## Rh3SiSn2 (P-62m), (0001) slab
r2SCAN meta-GGA results
work function: 4.6 eV

## Sc2Ge2Se5 (P-3m1)
r2SCAN+rVV10 results
formation energy: -1.1 eV/atom

## Cr3KTe3 (P6_3/m)
r2SCAN meta-GGA results
largest atomic moment: 3.47 μB
magnetisation: 0.00 T
lead of parallel spins over the best other order: -257.6 meV per magnetic atom

## BBeMgN (P-3m1)
isotropic Eliashberg theory in r2SCAN results
superconducting temperature by isotropic Eliashberg theory in r2SCAN: 10.5 K

## AuGa2Ge7Ir8Ta9 (I-4m2), (001) slab
r2SCAN meta-GGA results
surface energy: 2.2 J/m2

## AlF4NO (P4bm)
r2SCAN+rVV10 results
density: 2.90 g/cm³
energy above competing phases: -1 meV/atom
cohesive energy: 4.58 eV/atom

## Ga2Nb3 (P4/mbm)
phonons alone in PBEsol, at 300 K results
mean free path of electrons at 300 K: 10.6 nm

## Rb4La2BiSbF16 (P1), (010) surface, another cut
r2SCAN meta-GGA results
surface energy: 0.3 J/m2

## Cd2Cs2Te3 (P4_12_12)
r2SCAN+rVV10 results
volume: 41 Å³/atom

## HNOSn (C2/m), temperature: 300
r2SCAN+rVV10 results
lattice thermal conductivity in its best direction at 300 K by the Boltzmann equation in r2SCAN: 52.55 W/(m K)
mean lattice thermal conductivity with one isotope of each element at 300 K by the Boltzmann equation in r2SCAN: 39.78 W/(m K)
share of the heat-carrying phonons' scattering that is by four-phonon collisions at 300 K by the Boltzmann equation in r2SCAN: 4.5 %
free path beyond which half of the heat is carried at 300 K by the Boltzmann equation in r2SCAN: 121.3 nm
lattice thermal conductivity along a at 300 K by the Boltzmann equation in r2SCAN: 12.18 W/(m K)
lattice thermal conductivity along b at 300 K by the Boltzmann equation in r2SCAN: 52.55 W/(m K)

## ε-bismuth oxide (Pccn)
r2SCAN meta-GGA results
bulk modulus: 28 GPa
expt.: Bi2O3 (alpha, monoclinic, P21/c): bulk modulus = 85.4 GPa (powder, 300 K, high-pressure synchrotron XRD)

## GeNb2 (Fddd)
r2SCAN meta-GGA results
logarithmic mean energy of the phonons that couple in r2SCAN: 14.5 meV
London penetration depth without defects in r2SCAN: 79 nm
coherence length without defects in r2SCAN: 40 nm
spread of the superconducting gap over the Fermi surface in r2SCAN: 36 %
product of λ and the phonons' mean square energy in r2SCAN: 228 meV²

## Zr4Ni4Cu3In3Sn (R3m)
HSE06 hybrid DFT results
formation energy: -0.5 eV/atom

## Mo3Ta2W (Amm2)
Ziman's formula (on r2SCAN's electron-phonon coupling, with PBEsol's spin-orbit correction) results
rise of the phonon-limited resistivity with temperature at 300 K in r2SCAN, with any correction for spin-orbit coupling: 0.375 % per K

## AsGe2KTe (P4_2)
HSE06 hybrid DFT results
calculated band gap: 0.6 eV

## As3GaSnZn (C222_1), (310) slab
r2SCAN meta-GGA results
surface energy: 0.7 J/m2

## CsGaOCl2 (Pbcm)
HSE06 hybrid DFT results
calculated band gap: 5.5 eV

## C4N3Ti2V5 (R-3m), (01-18) slab
r2SCAN meta-GGA results
surface energy: 2.3 J/m2

## Be2STe (I-42d)
r2SCAN meta-GGA results
shear modulus: 54 GPa
Young's modulus: 131 GPa

## Hg3O12Ta4 (R3m), (11-23) slab
r2SCAN meta-GGA results
surface energy: 0.7 J/m2

## Ga2N2OZn (P3m1)
HSE06 hybrid DFT results
calculated least direct gap: 1.86 eV
calculated band gap with spin-orbit coupling: 1.85 eV
density: 5.96 g/cm³
energy above competing phases: 24 meV/atom

## Al3Hf5N (P6_3/mcm)
r2SCAN, with independent particles results
film's extinction coefficient k at 365 nm: 2.29
film's refractive index n at 365 nm: 2.51

## CsIrO6Ta (Imma)
r2SCAN meta-GGA results
density: 7.23 g/cm³
energy above competing phases: 12 meV/atom
cohesive energy: 5.57 eV/atom

## wurtzite indium arsenide
r2SCAN+rVV10 results
lattice thermal conductivity in its best direction at 300 K by the Boltzmann equation in r2SCAN: 24.95 W/(m K)
rise in the lattice thermal conductivity in r2SCAN with dispersion forces at 300 K with one isotope of each element: 0.2 %